{"formula": "Pd4AlGa3", "sg": "Im-3m", "xc": "MS-PBEl", "calculated band gap E_g [eV]": 0.00}
{"formula": "BaPdH6", "sg": "R-3m", "case": "on the lattice of SrPdH6", "xc": "DD-r2SCANH", "calculated minimum vertical band gap [eV]": 3.451}
{"formula": "ZrPtNi4", "sg": "F-43m", "case": "at a pressure of 2.5 GPa", "xc": "HSE03", "remark": "without LO-TO splitting", "highest optical phonon frequency at Γ [cm⁻¹]": 380}
{"formula": "hexagonal tantalum disilicide", "xc": "SCAN", "DOS within ~0.2 eV of E_F [states/eV per atom]": 0.339}
{"formula": "TaRuFe4", "sg": "F-43m", "xc": "TM", "V/N [Å³/atom]": 12.3}
{"formula": "Cs2GeCl5Br", "sg": "I4mm", "case": "+0.8% axial strain in the [110] direction", "xc": "PET-OMat-S (machine-learned potential)", "lowest ω_opt(Γ) (< 0 if imaginary) [cm⁻¹]": 36.33}
{"formula": "A15 elemental iron", "case": "+1.2% (001) biaxial strain", "xc": "PBEsol+SOC", "DOS within ~0.2 eV of E_F [states/eV per atom]": 1.156, "largest absolute orbital contribution to an atom's magnetic moment [μ_B]": 0.051}
{"formula": "KNa2P", "sg": "Fm-3m", "xc": "PET-OMat-S (machine-learned potential)", "Hill shear modulus [GPa]": 11.64, "E_Hill [GPa]": 29.68, "second-order elastic constant C11 [GPa]": 36.15, "second-order elastic constant C12 [GPa]": 14.86, "second-order elastic constant C44 [GPa]": 12.36, "Poisson's ratio (Voigt–Reuss–Hill average)": 0.275}
{"formula": "TiZr2MoN4", "sg": "P3m1", "case": "in the TiNb2MoN4 lattice", "xc": "r2SCAN", "DOS within ~0.2 eV of E_F [states/eV per atom]": 0.301, "spin polarization near the Fermi level [%]": -7.16, "largest on-site spin moment [μ_B]": 0.434}
{"formula": "Ba2CdO3", "sg": "C2/c", "case": "on the lattice of Ba2ZnO3", "xc": "DD-RSH-CAM", "calculated minimum vertical band gap [eV]": 4.854}
{"formula": "K2BaTa2O7", "sg": "I4/mmm", "xc": "r2SCAN", "hole effective mass (harmonic mean over directions) [m₀]": 1.709}
{"formula": "HfNb3C2N2", "sg": "Pmmm", "xc": "PBEsol", "V/N [Å³/atom]": 11.0}
{"formula": "SnPb", "sg": "P4/mmm", "xc": "PBEsol", "remark": "doubtful", "ΔE_mix vs. Fm-3m Pb and Fm-3m Sn [meV atom⁻¹]": 13.28}
{"formula": "W3Ta8Mo", "sg": "Immm", "xc": "PBEsol", "lowest ω_opt(Γ) (< 0 if imaginary) [cm⁻¹]": 103.3}
{"formula": "RhZr", "sg": "Pm-3m", "xc": "AM05", "V/N [Å³/atom]": 17.2, "measured": "volume = 17.24 Å³/atom (diffraction)"}
{"formula": "Rb2SeBr4", "sg": "I4/mmm", "case": "(110) in-plane biaxial strain of +2%, no out-of-plane cell relaxation", "xc": "HSE06", "calculated minimum vertical band gap [eV]": 2.984}